First-principles data

Task: estimate the r²SCAN result for Br4 Ca1 (P$\bar{1}$).
Answer: volume per atom 31.9 A^3/atom

Q: What does rev-vdW-DF2 give for La4TeSe3At4 (Cm)?
A: The ΔH$_{f}$ is -1.72 eV per atom.

Task: estimate the MACE-MPA-0+D3(BJ) (machine-learned potential) result for RbNbS2 (P-6m2).
Answer: elastic stiffness coefficient c$_{44}$ 40.19 GPa, polycrystalline Poisson's ratio ν (Hill average) 0.277, aggregate compressional wave velocity V$_{P}$ 5.664 km/s, transverse elastic wave velocity in the polycrystal 3.146 km/s and Debye temperature from elastic constants 378.4 K

Q: What does GGA-PBEsol give for Mg1 Sc4 Zr1 (P4/mmm)?
A: The volume per atom is 23.0 A^3/atom.

Task: estimate the r²SCAN result for TaIrSn (F-43m).
Answer: hole eff. mass (directional harmonic avg.) 0.682 m0, polycrystalline shear modulus in the Voigt-Reuss-Hill approximation 83.63 GPa, Young's modulus (Voigt–Reuss–Hill average) 220.0 GPa, elastic stiffness coefficient c$_{11}$ 298.7 GPa and elastic stiffness coefficient c$_{12}$ 148.8 GPa

Task: estimate the HSEsol result for Li3Ga (Fm-3m) (-1.2% biaxial strain in the (110) plane) (remark: without LO-TO splitting).
Answer: highest Γ-point phonon frequency 408 cm⁻¹

Q: What does r²SCAN give for molybdenum diarsenide (C2/m) (initialized in the C2/m phase) (remark: without LO-TO splitting)?
A: The highest Γ-point phonon frequency is 303 cm⁻¹.

Task: estimate the r²SCAN result for Co1 Ge4 Pd1 (R$\bar{3}$m) (-3% (0001) biaxial strain, out-of-plane dimension fixed).
Answer: min. optical phonon freq. at Γ (imag. as negative) 63.85 cm⁻¹

Q: What does GGA-PBEsol give for Ag1 Cu2 Pd6 Zn3 (P$\bar{1}$)?
A: The DOS within ~0.4 eV of E$_{F}$ is 0.450 states/eV per atom, the polycrystalline shear modulus in the Voigt-Reuss-Hill approximation is 49.46 GPa, the Young's modulus (Voigt–Reuss–Hill average) is 135.0 GPa, the highest Gamma-point phonon wavenumber of the calculated cell is 242.7 cm⁻¹, the ΔH$_{mix}$ relative to Pd$_{2}$CuZn (C2/m) and Pd$_{2}$AgZn (C2/m) is 5.011 meV per atom and the polycrystalline Poisson's ratio ν (Hill average) is 0.365.

Q: What does HSE give for Ge1 Hf1 Mo1 (Pnma) (+1% strain applied along the [010] axis)?
A: The volume per atom is 17.1 A^3/atom.

Task: estimate the PET-MAD-S 1.6 (machine-learned potential) result for CaZnSn (F-43m).
Answer: ΔH$_{f}$ -0.53 eV per atom

Q: What does HSE give for ordered HgSi$_{0.5}$Ge$_{0.5}$P$_{0.5}$As$_{1.5}$ (P1)?
A: The ΔH$_{f}$ is -0.06 eV per atom.

Task: estimate the HSE result for C2 Hf1 (P6/mmm) (in the HfB$_{2}$ lattice).
Answer: theoretical band gap 0.00 eV

Task: estimate the r²SCAN result for Ca1 Cd2 Li2 Te4 (C2/m).
Answer: hole eff. mass (directional harmonic avg.) 0.465 m0

Task: estimate the LDA result for MgAg2Al2 (C2/m) (at 1.5 GPa).
Answer: DOS within ~0.2 eV of E$_{F}$ 0.242 states/eV per atom

Task: estimate the r²SCAN result for ordered Sc$_{1.5}$Al$_{1.5}$NO$_{3}$ (C2/m).
Answer: a-axis lattice constant 10.25 Å, b 5.928 Å, c-axis length 6.009 Å, density 3.747 g cm⁻³, average nearest-neighbour interatomic distance 1.959 Å and ∠(a, c) of the conventional cell 124.4 deg

Task: estimate the r²SCAN+D3(BJ)-ATM result for Bi1 Nb2 O8 Sb1 (P$\bar{1}$) (remark: doubtful: it includes the strain energy of another functional's geometry).
Answer: ΔH$_{f}$ -2.30 eV per atom

Q: What does MACE-MPA-0 (machine-learned potential) give for Al1 In2 N2 Sb1 (P3m1) (remark: doubtful: the cell is unstable against strain in DFT)?
A: The polycrystalline shear modulus in the Voigt-Reuss-Hill approximation is 18.79 GPa, the Young's modulus (Voigt–Reuss–Hill average) is 49.89 GPa, the elastic stiffness coefficient c$_{11}$ is 124.2 GPa, the elastic stiffness coefficient c$_{12}$ is 66.22 GPa, the elastic stiffness coefficient c$_{13}$ is 14.40 GPa and the elastic stiffness coefficient c$_{33}$ is 55.21 GPa.

In experiments on unstrained Cu1 P1 S3 (P42/mnm), the band gap is 2.2 eV (298 K, UV-vis diffuse reflectance).
Q: What does TASK give for Cu1 P1 S3 (P4$_{2}$/mnm) (+2.4% strain applied along the [001] axis)?
A: The theoretical E$_{g}$ (direct) is 1.735 eV.

Q: What does LDA give for Mg1 Pd1 Sn1 (F$\bar{4}$3m) (remark: without LO-TO splitting)?
A: The highest Γ-point phonon frequency is 231 cm⁻¹.

Q: What does SevenNet-0 (machine-learned potential) give for LaYAg2 (Amm2)?
A: The volume per atom is 26.8 A^3/atom.

In experiments on unstrained CuGaSe2 (I-42d), the volume is 21.76 Å³/atom (293 K, diffraction).
Q: What does r²SCAN give for chalcopyrite CuGaSe2 (I-42d) (+1.5% biaxial strain in the (110) plane)?
A: The volume per atom is 22.2 A^3/atom.

Task: estimate the GGA-PBEsol result for Ag1 Au1 Cu2 (I4/mmm).
Answer: Debye temperature from elastic constants 240.8 K

Task: estimate the r²SCAN result for ordered RbMg$_{0.5}$Cd$_{0.5}$F$_{3}$ (Fm$\bar{3}$m) (remark: doubtful: two programs disagree under PBEsol).
Answer: hole eff. mass (directional harmonic avg.) 8.562 m0

Task: estimate the rMS-RPBEl result for CaMg2Ni2 (I4/mmm).
Answer: DOS within ~0.2 eV of E$_{F}$ 0.474 states/eV per atom

Q: What does PET-MAD-S 1.6 (machine-learned potential) give for Ga3AlPAs3 (Pmm2)?
A: The volume per atom is 22.2 A^3/atom.

Q: What does r²SCAN give for ordered CaHf$_{0.5}$Zr$_{0.5}$Sb$_{2}$ (P2/m)?
A: The density is 6.174 g cm⁻³, the average nearest-neighbour interatomic distance is 2.990 Å, the a-axis lattice constant is 7.317 Å, the b is 4.215 Å, the c-axis length is 7.692 Å and the ∠(a, c) of the conventional cell is 108.4 deg.

Q: What does r²SCAN give for CsCu2BiCl6 (R-3) (-1% uniaxial strain along [0001])?
A: The min. optical phonon freq. at Γ (imag. as negative) is 23.36 cm⁻¹, the average high-frequency dielectric constant is 3.307, the long-wavelength refractive index n$_{∞}$ averaged over polarisation directions is 1.818 and the birefringence n$_{∥}$ − n$_{⊥}$ relative to the optic axis is -0.311.

Task: estimate the r²SCAN result for Mo1 Ru1 V6 (P4/mmm).
Answer: phonon contribution to the basal-plane electrical resistivity at 300 K 12.43 μΩ cm, ρ$_{c}$ (phonon-limited, 300 K) 11.96 μΩ cm, e-ph coupling constant 0.501 and conduction-electron mean free path at 300 K 5.842 nm

Q: What does HSE give for C2 Si1 Zr1 (P3m1)?
A: The theoretical band gap is 1.51 eV.

Task: estimate the optB88-vdW result for AuCu2Zn (P4/mmm) (remark: without LO-TO splitting).
Answer: highest Γ-point phonon frequency 219 cm⁻¹

Task: estimate the GGA-PBEsol result for Hf4AsN2S (P-6m2) (remark: without LO-TO splitting).
Answer: highest Γ-point phonon frequency 520 cm⁻¹